DFT results

| Formula | Symmetry | System | Functional | Result | expt. |
|---|---|---|---|---|---|
| InGa$_2$B$_2$As$_5$ | No. 160 | at 1.5 GPa | PBEsol | frequency of the lowest Γ-point optical mode (negative values denote imaginary frequencies) 30.34 cm⁻¹ | - |
| InB$_4$P$_4$Sb | No. 44 | - | PET-OMAD-S (machine-learned potential) | frequency of the lowest Γ-point optical mode (negative values denote imaginary frequencies) 63.03 cm⁻¹ | - |
| MgTeO$_4$ | No. 82 | - | HSE06 | frequency of the lowest Γ-point optical mode (negative values denote imaginary frequencies) 85.53 cm⁻¹ | - |
| intermetallic Ti$_2$IrAg | No. 123 | with the lattice vectors of Sc$_2$IrAg | r2SCAN | frequency of the lowest Γ-point optical mode (negative values denote imaginary frequencies) -61.72 cm⁻¹ | - |
| CrSbF$_6$ | No. 148 | under +3% shear between [1$\bar{1}$00] and [0001] | PET-OMat-S (machine-learned potential) | frequency of the lowest Γ-point optical mode (negative values denote imaginary frequencies) 41.14 cm⁻¹ | - |
| Ti$_4$Si$_2$CN | No. 164 | - | HISS | frequency of the lowest Γ-point optical mode (negative values denote imaginary frequencies) 129.6 cm⁻¹ | - |
| rhombohedral aluminium carbide | - | under +3.6% shear between [0001] and [11$\bar{2}$0] | MACE-MPA-0+D3(BJ) (machine-learned potential) | frequency of the lowest Γ-point optical mode (negative values denote imaginary frequencies) 160.8 cm⁻¹ | - |
| Sr$_4$SbTe$_2$Cl | No. 139 | (100) in-plane biaxial strain of +2.4%, no out-of-plane cell relaxation | PBEsol | frequency of the lowest Γ-point optical mode (negative values denote imaginary frequencies) -35.26 cm⁻¹ | - |
| copper(III) fluoride | No. 182 | (10$\bar{1}$0) biaxial strain, ε = -3% | PET-MAD-S 1.6 (machine-learned potential) | frequency of the lowest Γ-point optical mode (negative values denote imaginary frequencies) 172.2 cm⁻¹ | - |
| hafnium cadmium carbide (Hf$_2$CdC) | No. 166 | - | PET-OMat-S (machine-learned potential) | frequency of the lowest Γ-point optical mode (negative values denote imaginary frequencies) 72.77 cm⁻¹ | - |
| SnSi$_7$C$_8$ | No. 216 | - | GFN1-xTB (tight binding) | frequency of the lowest Γ-point optical mode (negative values denote imaginary frequencies) 151.3 cm⁻¹ | - |
| cubic CaSiO3 perovskite | Pm-3m | +3% biaxial strain in the (110) plane | r2SCAN | frequency of the lowest Γ-point optical mode (negative values denote imaginary frequencies) 173.5 cm⁻¹; one-third of the trace of the high-frequency dielectric tensor 3.582; static refractive index n(0) averaged over directions 1.893 | unstrained CaSiO3 (wollastonite, P-1): refractive index 1.632 (at 589 nm, single listed value) |
| Ca2Rh3As | R-3m | +1% biaxial strain in the (0001) plane | r2SCAN | frequency of the lowest Γ-point optical mode (negative values denote imaginary frequencies) 89.41 cm⁻¹ | - |
| intermetallic TaVGa | No. 74 | (100) biaxial strain, ε = +1% | MACE-MPA-0 (machine-learned potential) | frequency of the lowest Γ-point optical mode (negative values denote imaginary frequencies) 79.07 cm⁻¹ | - |
| cadmium mercury zinc sulfide (CdHgZn$_2$S$_4$) | No. 38 | - | PBEsol | frequency of the lowest Γ-point optical mode (negative values denote imaginary frequencies) 30.16 cm⁻¹ | - |
| SnSi$_4$Ge$_2$C | No. 6 | (001) biaxial strain, ε = +1% | HSE06 | frequency of the lowest Γ-point optical mode (negative values denote imaginary frequencies) 55.18 cm⁻¹ | - |
| osmium ruthenium iron phosphide (OsRuFe$_2$P$_8$) | No. 12 | uniaxial strain ε = -1% along [001] | SevenNet-0+D3(BJ) (machine-learned potential) | frequency of the lowest Γ-point optical mode (negative values denote imaginary frequencies) -147.0 cm⁻¹ | - |
| TiNbMoAl | P4mm | +5.4% shear strain between [001] and [110] | PBEsol | frequency of the lowest Γ-point optical mode (negative values denote imaginary frequencies) 155.5 cm⁻¹ | - |
| α-tellurium dioxide | No. 92 | (110) biaxial strain, ε = -3% | PBEsol | frequency of the lowest Γ-point optical mode (negative values denote imaginary frequencies) 65.52 cm⁻¹; one-third of the trace of the high-frequency dielectric tensor 6.448; static refractive index n(0) averaged over directions 2.539 | unstrained TeO2 (P41212): refractive index 2.27 (at 633 nm); unstrained TeO2 (alpha, tetragonal paratellurite, P41212): electronic permittivity 5.38 (single crystal, along c, 300 K, FT-IR reflectance) |
| aluminum antimonide | No. 216 | uniaxial strain ε = -3% along [111] | PBEsol | frequency of the lowest Γ-point optical mode (negative values denote imaginary frequencies) 315.4 cm⁻¹; directionally averaged lattice thermal conductivity κ$_L$ at 300 K 38.52 W/(m K); κ$_L$ (⊥ c, 300 K) 39.21 W/(m K); c-axis lattice thermal conductivity at 300 K 37.15 W/(m K); mean phonon thermal conductivity κ$_{ph}$ at 300 K, excluding phonon-isotope scattering 39.29 W/(m K) | unstrained AlSb (F-43m): thermal conductivity 0.6 W/(cm K) (298 K, lattice part), thermal conductivity 56 W/(m K) (300 K), thermal conductivity 0.57 W/(cm K), or 57 W/(m K) (300 K, lattice part) |
| Sb$_2$SO$_6$ | No. 15 | (010) biaxial strain, ε = -2.25% | PBEsol | frequency of the lowest Γ-point optical mode (negative values denote imaginary frequencies) 60.24 cm⁻¹; one-third of the trace of the high-frequency dielectric tensor 4.898; static refractive index n(0) averaged over directions 2.213 | - |
| potassium lithium bismuth antimonide (K$_2$Li$_4$BiSb) | No. 25 | - | HSE06 | frequency of the lowest Γ-point optical mode (negative values denote imaginary frequencies) 64.65 cm⁻¹ | - |
| intermetallic Ti$_2$CoAl$_3$ | No. 166 | - | HSE06 | frequency of the lowest Γ-point optical mode (negative values denote imaginary frequencies) 113.6 cm⁻¹ | - |
| strontium calcium lead telluride (Sr$_2$CaPbTe$_4$) | No. 10 | - | LDA | frequency of the lowest Γ-point optical mode (negative values denote imaginary frequencies) 38.16 cm⁻¹ | - |